Calculated properties

MS2 predicts that the (100) BiGa surface in No. 129 (4.7-Å-thick slab) has a work function of 4.14 eV.
LDA gives the (110) Al4RuOs surface in No. 12 (5.9-Å-thick slab) a work function of 4.48 eV.
PBEsol predicts that the (110) surface of NiCuZn2 in Pmmm (6.3 Å film) has a work function of 4.86 eV.
PBEsol predicts that the (100) Pt2Mo-type Ni2V surface in No. 71 (3.7-Å-thick slab) has a work function of 4.62 eV.
LDA gives the (100) NbP2 surface in No. 12 (11.6-Å-thick slab) a work function of 4.01 eV.
PBEsol gives the (101) Fe2CsAs2 surface in No. 139 (3.6-Å-thick slab) a work function of 4.06 eV. Measurements on Fe2CsAs2 (122-type iron arsenide, I4/mmm) find a work function of 1.3 eV ((001) face, photoemission spectroscopy).
BLYP predicts that the (110) surface of Fe3Si in Fm-3m (3.9 Å film) has a work function of 4.16 eV.
PBE predicts that the (11-20) SiC surface in No. 166 (4.6-Å-thick slab) has a work function of 4.36 eV. Experimentally, SiC (phase not stated) has a work function of 4.4 eV.
PBE gives the (11-20) MoCrCN surface in No. 156 (8.4-Å-thick slab) (remark: doubtful) a work function of 4.24 eV.
optB88-vdW predicts that a two-dimensional structure of ReMoWS6 in No. 8 (thickness 1 layer) has a work function of 4.44 eV.
RPBE gives the (0001) alpha-Zr surface in No. 194 (7.7-Å-thick slab) a work function of 4.06 eV. Experimentally, Zr (P63/mmc) has a work function of 4.05 eV (thermionic).
PBEsol gives the (010) Zr4CN surface in No. 65 (7.7-Å-thick slab) a work function of 3.25 eV.
PBEsol predicts that a two-dimensional structure of Ti2S2Se in No. 164 (thickness 1 layer) has a work function of 4.70 eV.
PBEsol predicts that a (10-10)-cut slab of CuSn (ca. 11 Å thick, outermost tin exchanged for aluminum) has a work function of 4.31 eV.
r²SCAN predicts that the (11-20) surface of Nb3VC2 in P3m1 (6.2 Å film) has a work function of 3.28 eV.
PBEsol predicts that the (100) NiCo2Si6 surface in No. 139 (7.5-Å-thick slab) has a work function of 5.08 eV.
SCAN predicts that a (100) film of TiCu (about 8 Å thick) has a work function of 3.59 eV.
PBEsol predicts that the (11-20) surface of Mo2N in R-3m (7.2 Å film) has a work function of 4.19 eV. In experiments on Mo2N (phase not stated), the work function is 5.33 eV.
r²SCAN+rVV10 gives the (100) Ni2LaP2 surface in No. 139 (4.0-Å-thick slab) a work function of 3.48 eV.
AM05 gives the (100) orthorhombic SnAg3 surface (4.8-Å-thick slab) a work function of 4.30 eV.
PBEsol predicts that the (111) surface of fluorite-type CoSi2 in Fm-3m (6.1 Å film) has a work function of 5.21 eV. When CoSi2 (Fm-3m) is measured, the work function is 4.55 eV (polycrystal).
PBEsol predicts that the (010) Al3NiPtTi surface in No. 38 (3.9-Å-thick slab) has a work function of 4.29 eV.
r²SCAN gives the (001) SrSi2 surface in No. 213 (6.6-Å-thick slab) a work function of 3.40 eV.
LDA predicts that a (100)-cut slab of NiSi (ca. 8 Å thick, outermost silicon exchanged for germanium) has a work function of 4.63 eV.